DFT results

A (100) slab of La₃B₄ in Immm (4.8-Å-thick slab) was studied in HSE06, where its theoretical band gap equals 0.00 eV. Within HISS, Sc₄NbCo₅ in P4/mmm is found to have a magnetization M of 0.24 μB per atom. Within MACE-MPA-0 (machine-learned potential), Ta substituting for Hf in MgHf2Ga9 in P4/mmm (1 in 8) is found to have an energy of substitution of 1.29 eV. A (100) slab of ordered Mg₀.₆Zn₀.₄ in Immm (8.8-Å-thick slab) was studied in MS0 (remark: doubtful: it includes the strain energy of another functional's geometry), where its specific surface energy equals 0.92 J m-2. BeZnTe2 in P3m1 was studied in r2SCAN, where its volume equals 25.6 Å3/atom. Within optB88-vdW, Ni substituting for Cu (site 1 of 4) in PdAu2Cu4Sn5 in P3m1 (1 in 12) is found to have a DOS near E_F (about ±0.4 eV) of 0.407 states/eV per atom. Within r2SCAN, the (001) surface of YZr5Zn6 in Immm (7.1 Å film) is found to have a DOS near E_F (about ±0.2 eV) of 1.094 states/eV per atom. Al₂B₃As₃Sb₂ in Imm2 was studied in HSE06 (remark: doubtful: it includes the strain energy of another functional's geometry), where its formation energy from the elements equals 0.10 eV per atom. Within PBEsol, Ta₃NbIr₅ in Imm2 is found to have a theoretical band gap of 0.00 eV. A (001) slab of YMnGe in P4/nmm (14.3-Å-thick slab) was studied in r2SCAN, where its magnetization M equals 1.26 μB per atom. Te substituting for P in CrCoP in Pnma (1 in 8) was studied in r²SCAN-L (remark: doubtful: it includes the strain energy of another functional's geometry), where its energy of substitution equals 2.98 eV. Mn₂VCo₆Ge₃ in Immm was studied in PBEsol, where its magnetization M equals 1.08 μB per atom. chalcopyrite AgAlSe2 in I-42d was studied in PBEsol, where its formation energy from the elements equals -0.57 eV per atom. Within HSE06, VPd₁₁ in Cmmm (remark: doubtful: it includes the strain energy of another functional's geometry) is found to have a formation energy from the elements of -0.18 eV per atom. TaMoWAl in I4/mmm was studied in MACE-MPA-0 (machine-learned potential), where its transverse sound velocity v_t of the polycrystalline aggregate equals 2.321 km s⁻¹ and its Debye temperature derived from elastic moduli equals 306.4 K. A Se dopant on an As site in Ga₃PAsSb in P4̄m2 (1 in every 4 substituted) was studied in HSE06, where its theoretical largest energy gap near the Fermi level equals 0.713 eV and its theoretical energy separation between the highest filled and lowest empty states equals 0.000 eV. Within PBEsol, a neutral Fe monovacancy in FePtNi₂ in P4/mmm (calculated in a cell of 32 atoms) is found to have a DOS near E_F (about ±0.4 eV) of 0.882 states/eV per atom, a spin polarization around the Fermi energy of -43.16 %, a cell spin magnetic moment of 34.96 μB and a maximum local spin moment of 3.065 μB. Within PBEsol, CuIrRu8Ni6 in C2/m is found to have a volume of 12.3 Å3/atom. Within HSE06+D3, a free-standing 2D crystal of TeSe₂ in C2 (number of layers: 3) is found to have a mean nearest-neighbour distance of 2.431 Å, a z_max − z_min of the atomic positions of 10.05 Å and a mean interlayer spacing ⟨d⟩ of 4.143 Å. Sb substituting for Ag in AgAlS2 in P3m1 (1 in 9) was studied in r2SCAN, where its lattice parameter a equals 3.528 Å, its unit-cell parameter c equals 7.000 Å, its ⟨d⟩ from the doped site to its 4 NNs equals 2.915 Å and its volume change per atom equals 2.797 %. Be substituting for Si (site 2 of 2) in SiO2 in P212121 (12.5% Be) was studied in r²SCAN+rVV10, where its cell spin magnetic moment equals 2 μB and its maximum local spin moment equals 0.431 μB. A neutral Te monovacancy in ScAgTe₂ in P4̄2₁m (32-atom supercell, elemental reference states) was studied in LDA (remark: doubtful: it includes the strain energy of another functional's geometry), where its ΔE_f equals 2.92 eV. Within HSE06, the (010) surface of Cs2PdTe2 in Immm (12.3 Å film) is found to have a specific surface energy of 0.33 J m-2. LaAu₂Ag₂ in I4/mmm was studied in r2SCAN, where its volume equals 22.1 Å3/atom. Within PBEsol, a neutral Cu-on-Sc antisite in ScNi4Cu in F-43m (24-atom cell) is found to have a DOS near E_F (about ±0.4 eV) of 0.975 states/eV per atom. Within PBEsol, a (001) slab of CaV₂O₆ in C2/c (5.6-Å-thick slab) is found to have an ionization potential of 8.26 eV. Gd substituting for Ag in AgAlTe2 in I-42d (1 in 10) was studied in mBEEF (remark: doubtful: it includes the strain energy of another functional's geometry), where its energy of substitution equals 0.51 eV. PtCu₆ in R3̄m was studied in HSE12s, where its DOS near E_F (about ±0.4 eV) equals 0.217 states/eV per atom. A (100) slab of TiNbO₄ in Pmma (7.8-Å-thick slab) was studied in LDA, where its magnetization M equals 0.10 μB per atom. Within r2SCAN, Zr3Rh2PdAl3 in P-62m is found to have a lattice parameter a of 7.211 Å, a unit-cell parameter c of 3.459 Å, a crystal density of 7.109 g/cc, a mean nearest-neighbour distance of 2.663 Å and an average distance from Al to its 4 nearest neighbors of 2.629 Å. Within HSE06, cinnabar (HgS) is found to have a theoretical largest energy gap near the Fermi level of 2.213 eV and a theoretical energy separation between the highest filled and lowest empty states of 2.213 eV. Experimentally, HgS (P3221) has a band gap of 2.0 eV. An I dopant on a Te site (site 1 of 5) in Hf₃ZrSe₃Te₅ in P3m1 (1 in every 20 substituted) was studied in MS0, where its DOS near E_F (about ±0.4 eV) equals 0.254 states/eV per atom.